As measured, Hf (P63/mmc) at ambient pressure has a volume of 22.35 Å³/atom (diffraction). GGA-PBEsol predicts that hcp Hf (P63/mmc) (at 3 GPa) has a volume of 21 Å³ per atom.

When ZrAg (P4/nmm) is measured, the volume is 19.85 Å³/atom (diffraction). LDA gives B11 ZrAg a volume of 19 Å³ per atom.

Experimentally, unstrained KLiTe (P4/nmm) has a volume of 30.12 Å³/atom (diffraction). vdW-DF-cx gives KLiTe (P4/nmm, #129) (uniaxially strained by +2% along [001]) a volume of 30 Å³ per atom.

r²SCAN predicts that MoTiC2 (R-3m, #166) has a volume of 10 Å³ per atom.

Measurements on LaS (Fm-3m) at ambient pressure find a volume of 24.24 Å³/atom (diffraction). GGA-PBEsol predicts that rock-salt lanthanum monosulfide (Fm-3m, #225) (P = 0.5 GPa) has a volume of 24 Å³ per atom.

Experiment gives V3Si (Pm-3n) a volume of 13.30 Å³/atom (diffraction). PET-OMat-S (machine-learned potential) predicts that A15 V3Si (Pm-3n) has a volume of 13 Å³ per atom.

Measurements on unstrained Y (P63/mmc) find a volume of 33.18 Å³/atom (diffraction). MACE-MPA-0 (machine-learned potential) predicts that hcp Y (P63/mmc) (+0.75% biaxial strain in the (11-20) plane) has a volume of 33 Å³ per atom.

GGA-PBEsol gives ordered CuI0.75Br0.25 (P-43m, #215) a volume of 25 Å³ per atom.

Experimentally, unstrained In (I4/mmm) has a volume of 25.49 Å³/atom (diffraction). LDA gives bct indium (uniaxially strained by -2.4% along [100]) a volume of 25 Å³ per atom.

Experiment gives unstrained CaC2 (P-1) a volume of 16.32 Å³/atom (diffraction). GGA-PBEsol gives calcium carbide-I (uniaxially strained by +1% along [110]) a volume of 16 Å³ per atom.

GGA-PBE gives 211 MAX phase Nb2AlC a volume of 15 Å³ per atom.

Experiment gives Ti (P63/mmc) at ambient pressure a volume of 17.64 Å³/atom (diffraction). PET-OMAD-S (machine-learned potential) predicts that hcp titanium (P = 15 GPa) has a volume of 15 Å³ per atom.

In the lab, BaTe (Fm-3m) shows a volume of 42.62 Å³/atom (diffraction). GGA-PBEsol gives rock-salt barium telluride (Fm-3m, #225) a volume of 42 Å³ per atom.

When ReO3 (Pm-3m) is measured, the volume is 13.02 Å³/atom (diffraction). r²SCAN predicts that cubic rhenium trioxide (Pm-3m, #221) has a volume of 13 Å³ per atom.

As measured, CdTe (F-43m) has a volume of 34.01 Å³/atom (diffraction). PET-OMAD-S (machine-learned potential) predicts that wurtzite cadmium telluride has a volume of 34 Å³ per atom.

SCAN gives HfSiC2 (R3m, #160) ((0001) biaxial strain, ε = -1.2%) a volume of 13 Å³ per atom.

PET-OMAD-S (machine-learned potential) predicts that WRuSi (F-43m, #216) has a volume of 16 Å³ per atom.

Measurements on LiAlO2 (P41212) at ambient pressure find a volume of 10.52 Å³/atom (diffraction). PET-MAD-S 1.6 (machine-learned potential) predicts that layered alpha-lithium aluminum oxide (P = 3 GPa) has a volume of 8 Å³ per atom.

GGA-PBEsol predicts that Ta2RuPt (I4/mmm, #139) has a volume of 16 Å³ per atom.

Experiment gives Cs2NaYCl6 (Fm-3m) a volume of 30.97 Å³/atom (diffraction). PET-OMat-S (machine-learned potential) predicts that Cs2NaYCl6 (cesium sodium yttrium chloride) (Fm-3m, #225) has a volume of 32 Å³ per atom.

Experiment gives V (Im-3m) a volume of 13.85 Å³/atom (diffraction). GGA-PBEsol gives bcc vanadium a volume of 13 Å³ per atom.

Measurements on CoSi2 (Fm-3m) at ambient pressure find a volume of 12.87 Å³/atom (diffraction). GGA-PBE predicts that fluorite-type cobalt disilicide (Fm-3m, #225) (P = 15 GPa) has a volume of 12 Å³ per atom.

PET-OMAD-S (machine-learned potential) predicts that C15 LuAl2 has a volume of 19 Å³ per atom.

r²SCAN predicts that CoNiSi2 (P4/mmm) has a volume of 11 Å³ per atom.